{"formula": "Mg3HfTi2Ir3Al3", "sg": "Imm2", "xc": "PBEsol", "remark": "doubtful", "effective mass of electrons [m0]": 0.84}
{"formula": "InBSb2", "sg": "P-4m2", "case": "ε_[001] = +0.8%, uniaxial", "xc": "PBEsol", "electronic density of states near the Fermi level (within about 0.2 eV) [states/eV per atom]": 0.143, "direction-averaged Drude plasma frequency [eV]": 1.642, "intraband plasma energy for polarisation parallel to the basal plane [eV]": 1.655, "c-axis unscreened plasma energy [eV]": 1.616, "orientation-averaged ρλ product [10⁻¹⁶ Ω m²]": 89.08, "resistivity–mean free path product in the basal plane [10⁻¹⁶ Ω m²]": 85.83}
{"formula": "Au2Ag", "sg": "I4/mmm", "xc": "AM05", "V/N [Å³ per atom]": 17}
{"formula": "Ca3SnF2", "sg": "Cmcm", "case": "(001) plane strained biaxially by +1.6%", "xc": "HSE06", "calculated smallest direct gap [eV]": 1.566}
{"formula": "Co2AgAl", "sg": "P3m1", "case": "ε_[1-100] = +1%, uniaxial", "xc": "AM05", "electronic density of states near the Fermi level (within about 0.2 eV) [states/eV per atom]": 0.828, "average Fermi velocity [10⁵ m/s]": 2.886, "near-E_F spin polarization [%]": -50.46, "max. atomic spin moment m_s [μB]": 1.814}
{"formula": "MgCdZn2S4", "sg": "I-42m", "case": "ε_[110] = -1.5%, uniaxial", "xc": "r2SCAN", "lowest Γ-point phonon frequency excluding acoustic modes (imaginary reported as negative) [cm^-1]": 75.67, "average ε_∞": 4.980, "zero-frequency electronic refractive index (directional average)": 2.232}
{"formula": "Sc2AlGaN4", "sg": "C2/m", "xc": "LDA", "remark": "doubtful", "effective mass of electrons [m0]": 0.43}
{"formula": "Ta2W3Ti2", "sg": "R-3m", "xc": "HSE06", "electronic density of states near the Fermi level (within about 0.2 eV) [states/eV per atom]": 0.899}
{"formula": "KRb4CuO2Se", "sg": "P4/mmm", "xc": "SCAN", "remark": "doubtful: it includes the strain energy of another functional's geometry", "E_form [eV per atom]": -1.2}
{"formula": "Mg6ZnO7", "sg": "I4/mmm", "xc": "HSE06", "calculated smallest direct gap [eV]": 5.574}
{"formula": "Ta4VCN4", "sg": "P3m1", "xc": "PBEsol", "E_form [eV per atom]": -1.1}
{"formula": "CsK3H4O4", "sg": "P1", "xc": "SevenNet-0 (machine-learned potential)", "v_t (polycrystal) [km/s]": 1.886, "Debye temperature (elastic) [K]": 250.1}
{"formula": "CaP4", "sg": "P21/c", "xc": "HLE16", "average ε_∞": 6.722, "zero-frequency electronic refractive index (directional average)": 2.593}
{"formula": "MgIn2S4", "sg": "P-42m", "xc": "PET-MAD-S 1.6 (machine-learned potential)", "lowest Γ-point phonon frequency excluding acoustic modes (imaginary reported as negative) [cm^-1]": 66.22}
{"formula": "SiGe3", "sg": "R3m", "xc": "r2SCAN", "calculated band gap [eV]": 0.7}
{"formula": "Pb4As2ClBr", "sg": "P2/m", "xc": "SevenNet-l3i5 (machine-learned potential)", "remark": "without LO-TO splitting", "ω_max(Γ) [cm^-1]": 135}
{"formula": "In3Al2P4Sb", "sg": "Imm2", "xc": "SevenNet-0 (machine-learned potential)", "remark": "without LO-TO splitting", "ω_max(Γ) [cm^-1]": 372}
{"formula": "MgSnO3", "sg": "R32", "xc": "GW (G0W0 from r²SCAN)", "calculated band gap [eV]": 4.6, "experimental value": "MgSnO3 (phase not stated): optical gap 3.38 eV (film, direct allowed, spray-deposited from 1:1 Mg:Sn solution, annealed at 500 C, Tauc plot)"}
{"formula": "BaCuSi2", "sg": "R-3m", "xc": "r2SCAN", "ρ_calc [g/cm^3]": 4.974, "mean NN distance [Å]": 2.645, "lattice constant a [Å]": 4.008, "lattice parameter c [Å]": 18.50, "Cu-site bond length averaged over the 6 nearest neighbours [Å]": 2.423}
{"formula": "CuSnBiTe", "sg": "R3m", "xc": "LAK", "electronic density of states near the Fermi level (within about 0.2 eV) [states/eV per atom]": 0.093}
{"formula": "dimagnesium silicate (Mg2SiO4)", "sg": "P-3m1", "xc": "r2SCAN", "V/N [Å³ per atom]": 10, "experimental value": "Mg2SiO4 (Pnma): volume 10.34 Å³/atom (296 K, diffraction)"}
{"formula": "Ga4BSb5", "sg": "Imm2", "xc": "PBEsol", "modulus of rigidity (Hill average) [GPa]": 36.21, "Young's modulus (Voigt–Reuss–Hill average) [GPa]": 89.90, "Poisson's ratio from the Hill-averaged bulk and shear moduli": 0.241, "empirical Vickers hardness estimate [GPa]": 5.468, "longitudinal wave velocity of the polycrystalline aggregate [km/s]": 4.307, "v_t (polycrystal) [km/s]": 2.515}
{"formula": "PtSeO4", "sg": "I-4", "xc": "r2SCAN", "lowest Γ-point phonon frequency excluding acoustic modes (imaginary reported as negative) [cm^-1]": 162.6}
{"formula": "2H-tungsten(IV) telluride", "xc": "HSE06", "calculated smallest direct gap [eV]": 1.358}
{"formula": "LaRh2Zn3", "sg": "P6/mmm", "case": "ε_[1-100] = +2%, uniaxial", "xc": "PET-MAD-S 1.6 (machine-learned potential)", "V/N [Å³ per atom]": 17}
{"formula": "HfRhP", "sg": "F-43m", "xc": "DD-PBE0", "calculated smallest direct gap [eV]": 1.227}
{"formula": "Rh2AgSn", "sg": "Fm-3m", "xc": "LDA", "V/N [Å³ per atom]": 15}
{"formula": "ZnBiS2I", "sg": "C2/m", "xc": "HSE06", "Zn-site bond length averaged over the 6 nearest neighbours [Å]": 2.696}
{"formula": "YTiC", "sg": "P4/nmm", "xc": "MACE-MPA-0 (machine-learned potential)", "modulus of rigidity (Hill average) [GPa]": 49.03, "Young's modulus (Voigt–Reuss–Hill average) [GPa]": 122.9, "elastic stiffness c11 [GPa]": 139.8, "elastic stiffness c12 [GPa]": 73.47, "elastic stiffness c13 [GPa]": 53.72, "elastic stiffness c33 [GPa]": 113.4}
{"formula": "TiRh2", "sg": "Cmmm", "case": "(001) plane strained biaxially by +1%", "xc": "HISS", "remark": "without LO-TO splitting", "ω_max(Γ) [cm^-1]": 287}
{"formula": "Ir2Au", "sg": "I4/mmm", "xc": "LDA", "electronic density of states near the Fermi level (within about 0.2 eV) [states/eV per atom]": 1.046, "average Fermi velocity [10⁵ m/s]": 3.987}
{"formula": "Ru3Rh2Pt", "sg": "P3m1", "xc": "SevenNet-l3i5 (machine-learned potential)", "E_form [eV per atom]": 0.1}